DFT results

Task: estimate the SevenNet-0 (machine-learned potential) result for AuGaO₂ (P6₃/mmc, no. 194).
Answer: volume 13 Å³/atom

Experiment gives unstrained CoPd (Fm-3m) a saturation moment per atom of 1.16 μB (extrapolated to 0 K and infinite field, magnetic induction).
Q: What does GGA-PBEsol give for CoPd (P-6m2, no. 187) (-1.2% strain applied along the [11-20] axis)?
A: The magnetic moment is 1.1 μB/atom.

Q: What does PBE+D3(BJ) give for HfZrS₃Se (P3m1, no. 156) (-1% strain applied along the [0001] axis)?
A: The lattice constant a is 3.644 Å, the lattice constant c is 11.53 Å, the density is 5.569 g/cm³, the mean distance to the nearest neighbour is 2.566 Å, the shortest distance from S to its first shell of neighbours is 2.541 Å and the longest distance from S to its first shell of neighbours is 2.545 Å.

Experimentally, ZnCO3 (R-3c) at ambient pressure has a volume of 9.39 Å³/atom (diffraction).
Task: estimate the MACE-MPA-0 (machine-learned potential) result for calcite-type ZnCO₃ (under an applied pressure of 20 GPa).
Answer: volume 9 Å³/atom

When unstrained Cu2O (cuprite, Pn-3m) is measured, the highest zone-centre phonon is 605 cm⁻¹ (single crystal, infrared reflectance with Kramers-Kronig transformation).
Task: estimate the GGA-PBE result for cuprite Cu₂O (+1.5% (001) biaxial strain) (remark: without LO-TO splitting).
Answer: highest zone-center phonon 614 cm-1

Q: What does rSCAN give for Sr₂ZrSnO₆ (I4/m, no. 87) (+2.25% (001) biaxial strain)?
A: The electron effective mass is 0.51 m_e.

Q: What does HSE06 give for Al₃NPAs (P3m1, no. 156)?
A: The theoretical band gap is 0.0 eV.

Experimentally, SrTiO3 (Pm-3m) has a formation enthalpy of -398.9 kcal/mol.
Task: estimate the WC result for tetragonal SrTiO3 (I4/mcm) (remark: doubtful: it includes the strain energy of another functional's geometry).
Answer: formation energy -3.3 eV/atom

Q: What does RPBE give for cubic Hf₃N₄ (+2% (111) biaxial strain)?
A: The electron effective mass is 0.42 m_e.

Task: estimate the HSE06 result for Pb₂HfZrO₆ (P4/mmm, no. 123).
Answer: theoretical smallest direct gap 3.490 eV

In the lab, GaN (P63mc) shows an electronic permittivity of 5.5.
Task: estimate the PBE+D3(BJ) result for GaN (P6₃/mmc, no. 194).
Answer: mean electronic relative permittivity 9.322

Q: What does AM05 give for VNbO4 (P21) (no spin)?
A: The density of states within about 0.4 eV of the Fermi level is 0.701 states/eV per atom.

Q: What does MACE-MPA-0 (machine-learned potential) give for GaAlN2 (P3m1) (+2.25% shear strain between [11-20] and [1-100])?
A: The energy relative to the unstrained cell is 1.842 meV/atom and the shear stress is 2.349 GPa.

Task: estimate the MACE-MPA-0+D3(BJ) (machine-learned potential) result for 3C-SiC (-3% biaxial (001) strain at constant perpendicular cell length).
Answer: lowest optical phonon at the zone centre (negative if imaginary) 814.7 cm⁻¹

Task: estimate the LDA result for Hg₂OI (C2/c, no. 15) ([100] axis strained by +1.6%, remaining dimensions unchanged).
Answer: energy relative to the unstrained cell 2.380 meV/atom and uniaxial stress, positive in tension 1.932 GPa

Q: What does GFN1-xTB (tight binding) give for Pb₂SeTe (R-3m, no. 166) (-0.5% (0001) biaxial strain)?
A: The energy relative to the unstrained cell is 0.338 meV/atom and the mean in-plane stress, positive in tension is -0.411 GPa.

Task: estimate the GGA-PBE result for V₃S₄Se₂ (P-3m1, no. 164).
Answer: theoretical band gap 0.0 eV

Q: What does revPBE give for YScAlN₃ (P3m1, no. 156)?
A: The theoretical band gap is 0.4 eV.

Task: estimate the optB88-vdW result for Ca₃LaSi₈ (P-4m2, no. 115) (lattice parameters set to Ca₃LaGe₈ values).
Answer: theoretical band gap 0.0 eV

Q: What does GGA-PBEsol give for Zr2HfN3 (Immm)?
A: The volume is 12 Å³/atom.

Task: estimate the GGA-PBE result for In₂GaSe₃ (C2/m, no. 12).
Answer: hole mass (harmonic mean over directions) 0.247 m_e

Task: estimate the LDA result for 1T-HfS₂.
Answer: lowest optical phonon at the zone centre (negative if imaginary) 155.7 cm⁻¹

Task: estimate the GGA-PBEsol result for HfCrSb2 (P-3m1) (+2% biaxial strain in the (0001) plane).
Answer: magnetic moment 0.0 μB/atom

Task: estimate the GGA-PBE result for CaMgF₄ (P4/mmm, no. 123) (-1% (100) biaxial strain).
Answer: lattice constant c 5.264 Å, density 3.229 g/cm³, mean distance to the nearest neighbour 2.234 Å, shortest distance from Mg to its first shell of neighbours 2.207 Å, longest distance from Mg to its first shell of neighbours 2.234 Å and strain normal to the (100) plane 0.979 %

Q: What does PET-OMat-S (machine-learned potential) give for PtCo3Ge2Si2 (Pm)?
A: The volume is 13 Å³/atom.

Q: What does PET-OMat-S (machine-learned potential) give for NbMoCN (R3m) (-1% biaxial strain in the (0001) plane)?
A: The volume is 11 Å³/atom.

Experimentally, Si0.5Ge0.5 (alloy, amorphous) has an optical gap of 1.43 eV (film, hydrogenated a-Si,Ge:H, about 50 at.% Ge, magnetron sputtered, Tauc plot).
Q: What does GW (G₀W₀@PBE) give for wurtzite SiGe (P6₃mc, no. 186)?
A: The theoretical band gap is 0.9 eV.

Q: What does LDA give for an ultrathin sheet of TaWS₄?
A: The work function is 6.1 eV.

Q: What does PBE+U give for MnVO3F (Cmcm)?
A: The formation energy is -2.4 eV/atom.

Q: What does r²SCAN give for Mo₅Ge₃ (I4/mcm, no. 140) (-1.6% (001) biaxial strain)?
A: The density of states within about 0.4 eV of the Fermi level is 0.619 states/eV per atom, the energy relative to the unstrained cell is 11.34 meV/atom and the mean in-plane stress, positive in tension is -7.841 GPa.

Q: What does PBE+U give for an ultrathin sheet of WReO₆ (remark: doubtful)?
A: The work function is 6.7 eV.

Task: estimate the WC result for In5AlN6 (P31m) (remark: doubtful: the gap is so narrow that the bands may be inverted).
Answer: hole mass (harmonic mean over directions) 0.143 m_e